compound & space group & system & expt. & theory & remark & result \\
\hline
Al$_2$Ga$_5$P$_4$As$_3$ & R3m & Si atom occupying an Al lattice site (next to 1 As and 3 P), 1 in 6 & - & r²SCAN+D3(BJ)-ATM & - & calculated largest energy gap near the Fermi level 1.323 eV; calculated gap between the highest occupied and lowest unoccupied levels 0.000 eV \\
trigonal lithium metaniobate & - & Pt atom occupying a Nb lattice site, 1 in 8 & undoped LiNbO3 (R3c): optical gap 3.8 eV (optical absorption) & DFT (LDA) & - & calculated largest energy gap near the Fermi level 1.714 eV; calculated gap between the highest occupied and lowest unoccupied levels 0.000 eV \\
PtRb$_2$As$_2$ & C2/c & neutral Pt self-interstitial, 30-atom cell & - & DD-r²SCANH & - & calculated largest energy gap near the Fermi level 1.215 eV; calculated gap between the highest occupied and lowest unoccupied levels 1.215 eV \\
Ag$_3$ScAs$_2$O$_7$N & Cm & close pair & - & hybrid DFT (HSE06) & - & calculated largest energy gap near the Fermi level 0.883 eV; calculated gap between the highest occupied and lowest unoccupied levels 0.883 eV; total spin magnetic moment of the cell 2 μ_B; max. atomic spin moment m$_s$ 0.834 μ_B \\
ReRb$_2$Br$_6$ & Fm$\bar{3}$m & - & - & DFT (r2SCAN) & not the ground state & calculated largest energy gap near the Fermi level 1.690 eV; calculated gap between the highest occupied and lowest unoccupied levels 1.690 eV \\
MoSTe & Pnma & - & - & HSE06+D3(BJ) & - & calculated largest energy gap near the Fermi level 1.297 eV; calculated gap between the highest occupied and lowest unoccupied levels 1.297 eV \\
ZnBaS$_2$O$_8$ & P$\bar{3}$ & - & - & OFR2 & - & calculated largest energy gap near the Fermi level 5.216 eV; calculated gap between the highest occupied and lowest unoccupied levels 5.216 eV \\
Zn$_3$MgO$_4$ & C2/m & Ni atom occupying a Zn lattice site (site 2 of 2), 16.7% Ni & Zn3MgO4 (alloy, P63mc): band gap 3.83 eV (film, optical absorption) & DD-r²SCANH & - & calculated largest energy gap near the Fermi level 3.481 eV; calculated gap between the highest occupied and lowest unoccupied levels 3.481 eV; total spin magnetic moment of the cell 2 μ_B; max. atomic spin moment m$_s$ 1.785 μ_B \\
AlSc$_3$Y$_2$N$_6$ & C2 & - & - & DFT (r2SCAN) & - & calculated largest energy gap near the Fermi level 0.754 eV; calculated gap between the highest occupied and lowest unoccupied levels 0.754 eV \\
ZnGePAs & I2$_1$2$_1$2$_1$ & Se atom occupying a P lattice site, 1 in 8 & - & hybrid DFT (HSE06) & - & calculated largest energy gap near the Fermi level 1.017 eV; calculated gap between the highest occupied and lowest unoccupied levels 0.000 eV \\
LiCa4B3N6 & Im-3m & Ge substituting for B, 1 in 6 & - & GW (G0W0 from r²SCAN) & - & calculated largest energy gap near the Fermi level 1.815 eV; calculated gap between the highest occupied and lowest unoccupied levels 1.815 eV \\
tetragonal scheelite bismuth orthovanadate & - & Nb atom occupying a Bi lattice site, 1 in 4 & - & hybrid DFT (HSE06) & doubtful & calculated largest energy gap near the Fermi level 1.383 eV \\
Bi4Ge3O12 & I-43d & Pd substituting for Ge, 1 in 6 & undoped Bi4Ge3O12 (eulytite, I-43d): band gap 4.1 eV (298 K, approximate value) & r²SCAN+D3(BJ)-ATM & - & calculated largest energy gap near the Fermi level 1.494 eV; calculated gap between the highest occupied and lowest unoccupied levels 0.442 eV \\
In$_8$PAs$_6$Sb & Cm & neutral Sb antisite on the As site (site 5 of 6), 32-atom cell & - & PBEsol0+SOC & - & calculated largest energy gap near the Fermi level 0.639 eV; calculated gap between the highest occupied and lowest unoccupied levels 0.639 eV \\
ScGa2Al3N6 & P3m1 & P substituting for N (site 4 of 6), 1 in 18 & - & OFR2 & - & calculated largest energy gap near the Fermi level 2.372 eV; calculated gap between the highest occupied and lowest unoccupied levels 2.372 eV \\
LiCa2AgCl6 & R3 & neutral Ag interstitial, 30-atom cell & - & hybrid DFT (HSE06) & - & calculated largest energy gap near the Fermi level 3.557 eV; calculated gap between the highest occupied and lowest unoccupied levels 0.000 eV \\
WCl3Br & Immm & neutral Cl-on-Br antisite, 30-atom cell & - & r²SCAN+D3(BJ) & - & calculated largest energy gap near the Fermi level 1.046 eV; calculated gap between the highest occupied and lowest unoccupied levels 0.377 eV \\
PtHf$_2$S$_3$Se$_3$ & - & atomically thin sheet & - & hybrid DFT (HSE06) & - & calculated largest energy gap near the Fermi level 1.713 eV; calculated gap between the highest occupied and lowest unoccupied levels 1.713 eV \\
FeLiSiO$_4$ & Pc & Zn atom occupying a Li lattice site, 1 in 4 & - & DFT-PBEsol & - & calculated largest energy gap near the Fermi level 1.264 eV; calculated gap between the highest occupied and lowest unoccupied levels 0.000 eV \\
Zn$_3$S$_2$Se & P$\bar{4}$m2 & - & - & DD-RSH-CAM & - & calculated largest energy gap near the Fermi level 3.455 eV; calculated gap between the highest occupied and lowest unoccupied levels 3.455 eV \\
CuSrSeF & P4/nmm & Na atom occupying a Sr lattice site, 25% Na & CuSrSeF (P4/nmm): band gap 2.8 eV (film, UV-vis-NIR optical transmission) & hybrid DFT (HSE06) & - & calculated largest energy gap near the Fermi level 2.254 eV; calculated gap between the highest occupied and lowest unoccupied levels 0.000 eV \\
AgY$_2$NaSe$_4$ & P2/m & neutral Ag antisite on the Se site (next to 1 Ag, 2 Na and 3 Y), 32-atom cell & - & DD-r²SCANH & - & calculated largest energy gap near the Fermi level 2.475 eV; calculated gap between the highest occupied and lowest unoccupied levels 0.000 eV \\
B3Si & Imma & - & band gap 2.0 eV (diffuse reflectance) & rMS-RPBEl & - & calculated largest energy gap near the Fermi level 1.561 eV; calculated gap between the highest occupied and lowest unoccupied levels 1.561 eV \\
Nb$_3$AgO$_8$ & Cm & S atom occupying an O lattice site (site 7 of 8), 6.25% S & - & HISS & - & calculated largest energy gap near the Fermi level 3.713 eV; calculated gap between the highest occupied and lowest unoccupied levels 3.713 eV \\
GdKTe$_2$ & R$\bar{3}$m & - & - & DD-r²SCANH & doubtful: the k-points may have missed a band edge, or a crossing of bands & calculated largest energy gap near the Fermi level 2.679 eV; calculated gap between the highest occupied and lowest unoccupied levels 2.679 eV \\
Ag$_2$KRbTe$_2$ & P$\bar{3}$m1 & - & - & MGGAC & - & calculated largest energy gap near the Fermi level 1.515 eV; calculated gap between the highest occupied and lowest unoccupied levels 1.515 eV \\
LiLa2CuO2S2 & P-4m2 & - & - & PBEsol+D3(BJ) & - & calculated largest energy gap near the Fermi level 2.038 eV; calculated gap between the highest occupied and lowest unoccupied levels 2.038 eV \\
GeCu$_2$O$_4$ & C2/c & Ag atom occupying a Cu lattice site, 1 in 8 & - & hybrid DFT (HSE06) & - & calculated largest energy gap near the Fermi level 2.287 eV; calculated gap between the highest occupied and lowest unoccupied levels 2.287 eV; total spin magnetic moment of the cell 2 μ_B; max. atomic spin moment m$_s$ 0.762 μ_B \\
In$_2$YKI$_6$ & R3 & neutral I vacancy (4-fold site), 30-atom cell & - & DSH & doubtful & calculated largest energy gap near the Fermi level 2.097 eV \\
As$_5$Te$_7$I & P1 & neutral I antisite on the Te site (site 3 of 7), 26-atom cell & - & HSE06+D3(BJ) & doubtful: a hybrid seldom loses a moment, so this one has probably kept a false state from its start & calculated largest energy gap near the Fermi level 0.268 eV; calculated gap between the highest occupied and lowest unoccupied levels 0.000 eV; total spin magnetic moment of the cell 0.000 μ_B; max. atomic spin moment m$_s$ 0.000 μ_B \\
strontium selenite & Pnma & - & - & WC & - & calculated largest energy gap near the Fermi level 4.056 eV; calculated gap between the highest occupied and lowest unoccupied levels 4.056 eV \\
In$_2$PBi & I$\bar{4}$2d & neutral P vacancy, 32-atom cell & - & hybrid DFT (HSE06) & - & calculated largest energy gap near the Fermi level 0.400 eV; calculated gap between the highest occupied and lowest unoccupied levels 0.000 eV \\